First-principles data

Formula	Symmetry	System	lab value	Method	Remark	Result
CuLaSi$_{3}$	I4mm, tetragonal	-	-	isotropic Eliashberg theory in PBEsol	-	superconducting temperature by isotropic Eliashberg theory 2.4 K
KCaI3	R3c	-	-	the Bethe-Salpeter equation (on r²SCAN's bands)	-	binding energy of the lowest singlet exciton by the Bethe-Salpeter equation 0.969 eV; height of the first bright exciton above the lowest singlet 30 meV; separation of the lowest singlet from the first that isn't dark 0.000 meV; total oscillator strength of the first bright exciton 0.27 per nm³; best-polarised oscillator strength of the first bright exciton 0.4 per nm³; height of the lowest singlet exciton above the lowest triplet 188.4 meV
Ti$_{2}$ScNaN$_{4}$	R$\bar{3}$m, rhombohedral	-	-	r2SCAN meta-GGA	without LO-TO splitting	highest zone-center phonon 694 cm⁻¹
ThSrN$_{2}$	I4$_{1}$/amd, tetragonal	-	-	r²SCAN+rVV10	-	volume 18.0 Å³ per atom
Nb$_{3}$KS$_{6}$	P6$_{3}$22, hexagonal	-	-	r2SCAN meta-GGA	-	largest atomic moment 0.13 μB; magnetisation 0.03 T; size of the spin polarisation at Fermi level 31 %
HfNiS$_{2}$	P6$_{3}$mc, hexagonal	-	-	r²SCAN+rVV10	-	magnetic moment 0.00 μB per atom
Cd$_{4}$RbAs$_{3}$	R$\bar{3}$m, rhombohedral	-	-	r²SCAN+rVV10	-	magnetic moment 0.00 μB per atom
rock-salt cadmium sulfide	-	-	-	r2SCAN meta-GGA	-	magnetic moment 0.00 μB per atom
Al$_{4}$Sb$_{2}$O$_{9}$	R$\bar{3}$, rhombohedral	-	-	r2SCAN meta-GGA	-	magnetic moment 0.00 μB per atom
Li2Th(CN2)3	R-3c	-	-	r2SCAN meta-GGA	-	formation energy -0.74 eV per atom
palladium(II) bromide	P2$_{1}$/c, monoclinic	gap: HSE06, wavelength: 589, thickness: 500	-	r²SCAN with independent particles and HSE06's gap, at long wavelengths	-	long-wave refractive index by independent particles 2.99; long-wave birefringence by independent particles 0.549
TlLuSi2O7	C2	-	-	r2SCAN meta-GGA	-	density 6.50 g/cm³; energy above competing phases 11 meV/atom; cohesive energy 5.97 eV/atom
cinnabar HgTe	P3121	-	HgTe (F-43m): volume = 33.70 Å³/atom (diffraction)	r2SCAN meta-GGA	-	volume 32.8 Å³ per atom
RbAuSe$_{2}$O$_{8}$	C2/m, monoclinic	-	volume = 15.55 Å³/atom (diffraction)	r²SCAN+rVV10	-	volume 15.1 Å³ per atom
SnPdY	Pnma, orthorhombic	-	-	a learned potential, Reuss's bound at 300 K, on a structure that the potential relaxed and DFT didn't	-	Reuss bulk modulus at 300 K by a learned potential 100.6 GPa
LiKSiF$_{6}$	P312, trigonal	-	-	HSE06 hybrid DFT	-	computed least direct gap 9.92 eV
BaSiN2	Cmce	-	-	DFT-LDA	-	electronic permittivity 5.39; lowest optical vibration at Γ 75 cm⁻¹; highest vibration at Γ, with the longitudinal shift 1083 cm⁻¹; mean frequency of the polar vibrations 175 cm⁻¹
AuAgSc	I4mm, tetragonal	-	-	DFT (PBEsol)	-	volume 17.9 Å³ per atom
BeCu$_{2}$Li$_{3}$	P4/mmm, tetragonal	element: Li	-	a learned potential, harmonic, on a structure that the potential relaxed and DFT didn't	-	lowest optical phonon at Γ (negative if imaginary) by a learned potential 92 cm⁻¹; highest phonon at Γ without the LO shift by a learned potential 437 cm⁻¹; lowest phonon among the waves that double the cell (negative if imaginary) by a learned potential -61 cm⁻¹; most imaginary phonon (negative, or 0 if there is none) by a learned potential -61 cm⁻¹; top of the phonon spectrum by a learned potential 450 cm⁻¹
Be$_{2}$SrNaGe$_{2}$	P6$_{3}$/mmc, hexagonal	-	-	r2SCAN meta-GGA	-	volume 20.8 Å³ per atom
AgI	F-43m	-	band gap = 2.85 eV (γ)	an optimally tuned hybrid with spin-orbit coupling	-	computed band gap 3.05 eV
MoHfP	I4/mmm, tetragonal	-	-	r2SCAN meta-GGA	-	density 10.52 g/cm³; energy above competing phases 213 meV/atom; cohesive energy 5.95 eV/atom; states at Fermi level 0.73 per eV per atom
Ca$_{3}$Sr$_{3}$P$_{2}$Cl$_{6}$	I2$_{1}$3, cubic	-	-	r2SCAN meta-GGA	-	volume 28.7 Å³ per atom
TaSnN$_{3}$	Cc, monoclinic	-	-	r2SCAN meta-GGA	-	volume 18.9 Å³ per atom